Calculated properties

| formula | symmetry | case | theory | result | observed |
|---|---|---|---|---|---|
| orthorhombic Nd<sub>4</sub>Ni<sub>13</sub>B<sub>4</sub> | Cmmm | - | GGA-PBE | V/N 14.0 A^3/atom | - |
| beta-In2Se3 | R-3m | - | LDA | N(E) within ~0.2 eV of E<sub>F</sub> 0.132 states/eV per atom | - |
| trigonal zinc germanium nitride (ZnGeN<sub>2</sub>) | P3m1 | - | revPBE | V/N 12.2 A^3/atom | ZnGeN2 (Pna21): volume = 11.40 Å³/atom (diffraction) |
| Al2SeS | R3m | - | LDA | conduction-band effective mass 0.44 m0 | - |
| monoclinic ordered Ga<sub>0.5</sub>Al<sub>0.5</sub>As<sub>0.5</sub>P<sub>0.5</sub> | Pm | -4.5% uniaxial strain along [010], other dimensions held | optB88-vdW | conduction-band effective mass 0.30 m0 | - |
| Sn3CdO4 | C2/m | - | GLLB-SC | theoretical E<sub>g</sub> 1.11 eV | - |
| HgPbBi2 | P3m1 | - | GGA-PBEsol | V/N 38.6 A^3/atom | - |
| δ-MoN | P63mc | +0.5% biaxial strain in the (0001) plane | MACE-MPA-0 (machine-learned potential) | V/N 10.0 A^3/atom | unstrained MoN (P63mc): volume = 10.01 Å³/atom (diffraction) |